DFT results

| compound | symmetry | functional | volume per atom [Å^3/atom] | experiment |
|---|---|---|---|---|
| orthorhombic yttrium nickel germanide YNiGe₃ | Cmmm, No. 65 | PBE+D3 | 17.6 | - |
| L12 Pd3Sn | Pm-3m | vdW-DF2 | 18.4 | volume 15.61 Å³/atom (diffraction) |
| D8m Cr₅Si₃ | - | DFT (PBEsol) | 11.4 | volume 12.18 Å³/atom (diffraction) |
| FeB-type HfSi | - | PET-OMat (a learned potential that was trained on PBE), at its own relaxed structure and not DFT's | 17.2 | volume 16.97 Å³/atom (diffraction) |
| hexagonal B₂Re | P6₃/mmc, No. 194 | revPBE | 9.2 | volume 9.08 Å³/atom (diffraction) |
| TlBiS2 | R-3m | DFT (PBEsol) | 26.2 | volume 26.59 Å³/atom (295 K, diffraction) |
| orthorhombic zirconium silicide ZrSi₂ | Cmcm, No. 63 | r²SCAN+D4 | 16.6 | volume 16.79 Å³/atom (diffraction) |
| ZnCr2Se4 | Fd-3m | B3LYP | 21.9 | - |
| Bi7O5F11 | C2 | DFT (PBE) | 15.7 | volume 14.85 Å³/atom (293 K, diffraction) |
| Ga₅Gd₃O₁₂ garnet | - | BEEF-vdW | 12.4 | volume 11.87 Å³/atom (diffraction) |
| orthorhombic BrCdHgS | Cmmm, No. 65 | r2SCAN meta-GGA | 27.8 | - |
| α-AlC₂Ti₃ | - | SCAN | 12.6 | - |
| Cs2In2(Te4O10)(TeO3)2 | P-1 | SCAN | 18.2 | volume 17.95 Å³/atom (298 K, diffraction) |
| SrTa2O6 | Pnma | vdW-DF3-opt2 | 13.2 | volume 13.12 Å³/atom (diffraction) |
| hcp Co | P63/mmc | B3LYP | 11.1 | volume 11.08 Å³/atom (diffraction) |
| scheelite SrWO4 | I41/a | rev-vdW-DF2 | 14.7 | - |
| A15 Nb3Ge | Pm-3n | revPBE+D3 | 16.2 | volume 17.25 Å³/atom (diffraction) |
| Cr3B4 | Immm | HSE06 hybrid DFT | 8.5 | volume 8.20 Å³/atom (diffraction) |
| tetragonal barium gallium tin selenide Ba₄Ga₄SnSe₁₂ | P4̄2₁c, No. 114 | HSE06+D3 | 27.7 | volume 28.69 Å³/atom (153 K, diffraction) |
| Ba2CoWO6 | Fm-3m | BLYP | 14.1 | volume 13.33 Å³/atom (diffraction) |
| tetragonal indium aluminum phosphide InAlP₂ | I4̄2d, No. 122 | PBE+D3 | 22.7 | - |
| cubic BH₄Rb | F4̄3m, No. 216 | PBE+D3 | 13.6 | - |
| monoclinic cesium indium telluride CsInTe₂ | C2/c, No. 15 | revPBE | 48.7 | volume 42.56 Å³/atom (293 K, diffraction) |
| orthorhombic cesium copper iodide Cs₃Cu₂I₅ | Pnma, No. 62 | vdW-DF-cx | 41.0 | volume 42.61 Å³/atom (diffraction) |